{"formula": "FeNi8Cu6", "sg": "P-3m1", "xc": "r2SCAN meta-GGA", "compression modulus [GPa]": 191}
{"formula": "Na2ZnTiSe4", "sg": "I-42m", "xc": "r2SCAN+rVV10", "compression modulus [GPa]": 34}
{"formula": "ZrTe2O8", "sg": "C2/c", "xc": "r2SCAN meta-GGA", "compression modulus [GPa]": 155}
{"formula": "hexagonal AsC3Nb2Zr2", "sg": "No. 194", "xc": "r2SCAN meta-GGA", "compression modulus [GPa]": 213}
{"formula": "tetragonal AgBa10F10Na9Te10", "sg": "No. 81", "xc": "r2SCAN+rVV10", "compression modulus [GPa]": 37}
{"formula": "La4CrHfRu2O12", "sg": "P21/c", "xc": "r2SCAN meta-GGA", "compression modulus [GPa]": 184}
{"formula": "cubic C2TiV", "sg": "No. 227", "xc": "r2SCAN meta-GGA", "compression modulus [GPa]": 293}
{"formula": "orthorhombic AlCr2O5", "sg": "No. 63", "xc": "r2SCAN meta-GGA", "compression modulus [GPa]": 206}
{"formula": "Ru2Ir2Si3P", "sg": "P21/c", "xc": "r2SCAN meta-GGA", "compression modulus [GPa]": 239}
{"formula": "triclinic LiMg7O32PV15", "sg": "No. 1", "xc": "r2SCAN+U", "compression modulus [GPa]": 168}
{"formula": "La12PtBi6Se5", "sg": "C2/m", "xc": "r2SCAN+rVV10", "compression modulus [GPa]": 60}
{"formula": "orthorhombic PtSc2", "sg": "No. 62", "xc": "r2SCAN meta-GGA", "compression modulus [GPa]": 97}
{"formula": "Li2Ca2IF5", "sg": "P4/nmm", "xc": "r2SCAN meta-GGA", "compression modulus [GPa]": 32}
{"formula": "Be4N2S", "sg": "Fd-3m", "xc": "r2SCAN+rVV10", "compression modulus [GPa]": 177}
{"formula": "tetragonal BeHgTe2", "sg": "No. 112", "xc": "r2SCAN+rVV10", "compression modulus [GPa]": 51}
{"formula": "tetragonal ordered Ta0.4Nb0.6Re", "sg": "No. 123", "xc": "r2SCAN meta-GGA", "compression modulus [GPa]": 287}
{"formula": "orthorhombic Hf2O6Sn", "sg": "No. 60", "xc": "r2SCAN meta-GGA", "compression modulus [GPa]": 194}
{"formula": "tetragonal HfLi2MnO4", "sg": "No. 91", "xc": "r2SCAN+U", "compression modulus [GPa]": 112}
{"formula": "trigonal Al2Pt3Si4", "sg": "No. 164", "xc": "r2SCAN meta-GGA", "compression modulus [GPa]": 163}
{"formula": "CdTiO3", "sg": "Pna21", "xc": "r2SCAN meta-GGA", "compression modulus [GPa]": 169, "lab value": "CdTiO3 (perovskite, Pnma): bulk modulus 212 GPa (adiabatic aggregate value)"}
{"formula": "rhombohedral KLaSe2", "sg": "No. 166", "xc": "r2SCAN+rVV10", "compression modulus [GPa]": 37}
{"formula": "monoclinic CdH2O4Pt", "sg": "No. 14", "xc": "r2SCAN+rVV10", "compression modulus [GPa]": 166}
{"formula": "Ca2GaTaO6", "sg": "P21/c", "xc": "r2SCAN meta-GGA", "compression modulus [GPa]": 185}
{"formula": "Y3MgN", "sg": "Pm-3m", "xc": "r2SCAN meta-GGA", "compression modulus [GPa]": 75}
{"formula": "orthorhombic AgBa4F4LiNa2Te4", "sg": "No. 16", "xc": "r2SCAN meta-GGA", "compression modulus [GPa]": 38}
{"formula": "tetragonal HfN2Sc", "sg": "No. 129", "xc": "r2SCAN meta-GGA", "compression modulus [GPa]": 247}
{"formula": "trigonal Au2C3V4", "sg": "No. 164", "xc": "r2SCAN meta-GGA", "compression modulus [GPa]": 225}
{"formula": "monoclinic Ni(HCO3)2", "sg": "No. 14", "xc": "r2SCAN+U", "compression modulus [GPa]": 41}
{"formula": "hexagonal Ba3La2Sb3", "sg": "No. 193", "xc": "r2SCAN meta-GGA", "compression modulus [GPa]": 35}
{"formula": "cubic B6Ca", "sg": "No. 221", "case": "spin polarisation off", "xc": "r2SCAN meta-GGA", "compression modulus [GPa]": 155, "lab value": "B6Ca (Pm-3m): bulk modulus 170 GPa (powder, synchrotron XRD in a diamond anvil cell at room temperature)"}
{"formula": "trigonal In2N2Sc3", "sg": "No. 164", "xc": "r2SCAN meta-GGA", "compression modulus [GPa]": 111}
{"formula": "Mg3BiN", "sg": "P63/mmc", "xc": "r2SCAN meta-GGA", "compression modulus [GPa]": 75}